Simulation summary

According to PBEsol, a two-dimensional crystal of Ge2S3Se (remark: doubtful: the gap is so narrow that the bands may be inverted) has a hole mass (harmonic mean over directions) of 0.339 m_e.
According to rev-vdW-DF2, trigonal Ge2SbInTe5 (P3m1) (remark: doubtful: the gap is so narrow that the bands may be crossed or inverted) has a theoretical band gap of 0.10 eV.
As measured, LiSi (I41/a) has a volume of 15.70 Å³/atom (293 K, diffraction). According to r2SCAN, orthorhombic lithium monosilicide (LiSi) (Immm) has a volume of 19.2 Å³/atom.
At the PBEsol level, cubic potassium metaniobate (KNbO3) (Pm-3m) (same cell size and shape as AgNbO3) shows a lowest optical phonon at the zone centre (negative if imaginary) of -156.1 cm⁻¹.
At the MS2 level, trigonal Al2GaAs3 (P3m1) (uniaxial strain ∥ [1-100]: +1.6%) shows an electron effective mass of 0.10 m_e.
At the WC level, a sheet of Sn2CO2 (+6% biaxial strain in its plane) shows an energy relative to the unstrained cell of 54.41 meV/atom and a mean in-plane stress, positive in tension of 5.115 N/m.
According to MACE-MPA-0 (machine-learned potential), tetragonal Au2Mn (I4/mmm) (biaxially strained by -1.5% in the (001) plane) has an energy relative to the unstrained cell of 3.033 meV/atom and a mean in-plane stress, positive in tension of -1.824 GPa.
At the PBE level, a two-dimensional crystal of HfSSe shows an ionization potential of 5.82 eV.
According to PBEsol, hexagonal Mo5HfN6 (P-6m2) has a density of 10.18 g/cm³, a mean distance to the nearest neighbour of 2.144 Å, a lattice constant a of 2.921 Å, a lattice constant c of 16.39 Å and a mean distance from the Mo site to its 6 nearest neighbours of 2.150 Å.
At the r2SCAN level, orthorhombic PbTiSrBaO6 (Pmm2) (biaxially strained by +0.8% in the (001) plane) (remark: doubtful) shows a hole mass (harmonic mean over directions) of 1.241 m_e.
At the PBE level, tetragonal ZrHfGe2O8 (I-4) (biaxially strained by -1.5% in the (001) plane) shows a lattice constant a of 4.838 Å, a lattice constant c of 10.79 Å, a density of 7.140 g/cm³, a mean distance to the nearest neighbour of 1.848 Å, a shortest distance from O to its first shell of neighbours of 1.793 Å and a longest distance from O to its first shell of neighbours of 1.795 Å.
At the MACE-MPA-0 (machine-learned potential) level, HgZnS2 (P3m1) (at 3 GPa) shows a lowest optical phonon at the zone centre (negative if imaginary) of 44.62 cm⁻¹.
At the BLYP+D3(BJ) level, trigonal ZnCdMg2Te4 (P3m1) shows an electron effective mass of 0.13 m_e.
In the lab, Sc2O3 (cubic, Ia-3) shows a density of 3.864 g/cm³ (298 K). According to PBEsol, orthorhombic scandium sesquioxide (Sc2O3) (Fdd2) has a density of 4.171 g/cm³, a mean distance to the nearest neighbour of 2.061 Å, a lattice constant a of 9.985 Å, a lattice constant b of 14.50 Å, a lattice constant c of 3.033 Å and a mean distance from the Sc site to its 4 nearest neighbours of 2.100 Å.
At the r2SCAN level, a sheet of HgGeBr6 shows an ionization potential of 7.16 eV.
At the PBEsol level, orthorhombic NbPF (Cmmm) (uniaxial strain ∥ [010]: -2.4%) shows a longest distance from Nb to its first shell of neighbours of 2.164 Å and a mean transverse strain of 0.556 %.
According to PET-OMAD-S (machine-learned potential), ZrWNbC3 (P3m1) has an elastic constant C44 of 200.2 GPa.
At the HSE06@PBE level, rhombohedral Al2BiLaO6 (R32) shows a theoretical band gap of 3.96 eV.
At the PBEsol level, orthorhombic WSnO5 (Pmc2_1) shows a lattice constant a of 3.760 Å, a lattice constant b of 7.682 Å, a lattice constant c of 6.389 Å, a density of 6.885 g/cm³ and a mean distance to the nearest neighbour of 1.916 Å.
According to r2SCAN, T2-Ta5B2Si (I4/mcm) has a density of 14.17 g/cm³, a mean distance to the nearest neighbour of 2.363 Å, a lattice constant a of 6.219 Å, a lattice constant c of 11.56 Å and a mean distance from the Ta site to its first shell of neighbours of 2.597 Å.
In the lab, Co2Si (Pnma) shows a volume of 10.89 Å³/atom (diffraction). At the RPBE level, cubic dicobalt silicide (Co2Si) (Fm-3m) shows a volume of 12.6 Å³/atom.
At the PBE+D3(BJ) level, trigonal MoWS4 (P-3m1) (biaxially strained by -1% in the (0001) plane) shows a volume of 17.1 Å³/atom.
According to PBEsol, orthorhombic AlCuSSe (Pmm2) (remark: without LO-TO splitting) has a highest zone-center phonon of 420 cm-1.
At the PBEsol+U level, cubic vanadium(II) oxide (biaxially strained by +3% in the (110) plane) shows a largest spin moment on one atom of 2.384 μB.